DFT results

triclinic Ge2SiO4(BO3) (space group P1) was studied in r2SCAN+rVV10, where its cell volume per atom equals 14.1 Å3/atom.
Within r2SCAN+rVV10, hexagonal TlBr (space group P63/mmc) is found to have a cell volume per atom of 36.0 Å3/atom. Measurements on TlBr (Pm-3m) find a volume of 31.52 Å³/atom (diffraction).
Within r2SCAN+rVV10, rhombohedral NaVO3 (space group R3c) is found to have a cell volume per atom of 10.6 Å3/atom. In experiments on NaVO3 (Cc), the volume is 13.74 Å³/atom (diffraction).
Within r2SCAN+D4, LaIO4 (space group Pc) is found to have a cell volume per atom of 15.4 Å3/atom.
Within DFT-r2SCAN, BaAu2Sn2 (space group P4/nmm) is found to have a cell volume per atom of 26.3 Å3/atom. Experiment gives it a volume of 25.76 Å³/atom (273 K, diffraction).
Within DFT-r2SCAN, orthorhombic InGeP (space group Imm2) is found to have a cell volume per atom of 24.8 Å3/atom.
Within r2SCAN+rVV10, triclinic RbReO2Cl4 (space group P1) is found to have a cell volume per atom of 23.4 Å3/atom.
Within DFT-r2SCAN, hexagonal TiAuAl (space group P63/mmc) is found to have a cell volume per atom of 16.4 Å3/atom.